Ba3GeI2 (Fddd): calculated and measured properties

### Volume
| source | value | notes |
|---|---|---|
| r2SCAN+rVV10 | 43.39 Å³/atom | calculated |
| expt. | 43.70 Å³/atom | diffraction |